C$_{2}$H$_{8}$ClN (C2/m)
functional: r2SCAN+D3(BJ)
volume: 9.2 Å³/atom

HRhS$_{2}$ (Pmn2$_{1}$), +1.6% biaxial strain parallel to (010)
functional: r2SCAN+D3(BJ)
volume: 15.8 Å³/atom

Al$_{3}$Mo$_{4}$Nb (P4/mmm)
functional: mBEEF
volume: 15.5 Å³/atom

CN$_{4}$Ta$_{3}$Zr$_{2}$ (P3m1)
functional: PET-OMat-S (machine-learned potential)
volume: 11.6 Å³/atom

Ag$_{4}$CuNiW$_{2}$ (P4/nmm)
functional: DFT (PBEsol)
volume: 14.8 Å³/atom

PtScTi (P$\bar{6}$2m)
functional: r2SCAN meta-GGA
volume: 18.5 Å³/atom

C24H28N2O4 (C2/c), at 3 GPa
functional: r2SCAN+D3(BJ)
volume: 7.7 Å³/atom
observed: C24H28N2O4 (C2/c) at ambient pressure: volume = 9.47 Å³/atom (173 K, diffraction)

CoGa$_{2}$Ni (Pm)
functional: TM
volume: 12.1 Å³/atom

Br$_{4}$Cs$_{2}$I$_{2}$W (I4/mmm)
functional: r2SCAN meta-GGA
volume: 37.8 Å³/atom

MoSe2 (P-6m2), at 1 GPa
functional: HSE06+D3
volume: 21.3 Å³/atom

P (Fmmm), at 3 GPa
functional: r2SCAN+rVV10
volume: 14.2 Å³/atom
observed: P (Cmce) at ambient pressure: volume = 19.03 Å³/atom (293 K, diffraction)

Al$_{12}$MoNb$_{2}$ (Cm), [010] axis strained uniaxially by -0.5%
functional: PET-OMat-S (machine-learned potential)
volume: 16.7 Å³/atom

MgSe$_{2}$Te$_{2}$Zn$_{3}$ (Cmm2)
functional: PET-MAD-S 1.6 (machine-learned potential)
volume: 26.6 Å³/atom

ScRhCoSi2 (C2), +1% uniaxial strain along [100]
functional: r2SCAN meta-GGA
volume: 14.5 Å³/atom

spinel titanium(IV) sulfide
functional: r2SCAN meta-GGA
volume: 19.7 Å³/atom
observed: TiS2 (C2/m): volume = 39.12 Å³/atom (diffraction)

Ag7Zn3 (C2/m), -3% biaxial strain in the (001) plane
functional: r2SCAN meta-GGA
volume: 16.1 Å³/atom

Ni3Si (Pm-3m), -2% biaxial strain in the (110) plane
functional: DFT-LDA
volume: 9.9 Å³/atom

As$_{2}$BiZn$_{4}$ (P1)
functional: DFT (PBEsol)
volume: 20.1 Å³/atom

B$_{3}$Mg$_{2}$ (C2/m)
functional: BLYP
remark: doubtful: the cell's symmetry or starting geometry may have kept it from a lower structure
volume: 14.1 Å³/atom

Zr3PO (R-3), R-3 order with 25% unlike pairs
functional: r2SCAN meta-GGA
volume: 17.4 Å³/atom

CuFSeSr (P4/nmm)
functional: HSE06 hybrid DFT
volume: 18.5 Å³/atom
observed: volume = 18.25 Å³/atom (diffraction)

Na$_{2}$Se$_{4}$SnZn (I$\bar{4}$2m), ordered I$\bar{4}$2m structure with 33% unlike-atom pairs
functional: r2SCAN meta-GGA
volume: 23.8 Å³/atom

Ge$_{2}$In$_{4}$La$_{3}$ (C2/m)
functional: r2SCAN+SOC
volume: 27.9 Å³/atom

2H-copper(I) chromite
functional: MACE-MPA-0 (machine-learned potential)
volume: 11.5 Å³/atom
observed: volume = 10.92 Å³/atom (diffraction)

OsO$_{4}$ (osmium(VIII) oxide) (I$\bar{4}$2m)
functional: HSE06+D3
volume: 17.7 Å³/atom
observed: OsO4 (C2): volume = 16.43 Å³/atom (diffraction)

Nb3CuFe2 (P4/mmm)
functional: DFT (PBEsol)
remark: doubtful: it relaxed to a cell whose proportions differ from the given one's by over 8%
volume: 14.2 Å³/atom

BaNaNbO$_{6}$Pb (F$\bar{4}$3m)
functional: r2SCAN meta-GGA
volume: 14.1 Å³/atom

C$_{10}$H$_{8}$Br$_{2}$Fe (P2$_{1}$), under 2 GPa
functional: PET-OMat-S+D3(BJ) (machine-learned potential)
volume: 10.0 Å³/atom
observed: C10H8Br2Fe (P21) at ambient pressure: volume = 11.53 Å³/atom (100 K, diffraction)

Bi$_{2}$PSc$_{6}$ (P$\bar{6}$2m)
functional: DFT (PBEsol)
volume: 21.7 Å³/atom

AlGeMn$_{2}$ (P4/mmm)
functional: DFT (PBEsol)
volume: 12.1 Å³/atom

Co$_{7}$Ga$_{3}$ (C2/m)
functional: HSE06 hybrid DFT
remark: doubtful
volume: 12.4 Å³/atom

GaSiV$_{2}$ (P6$_{3}$/mmc)
functional: AM05
volume: 14.7 Å³/atom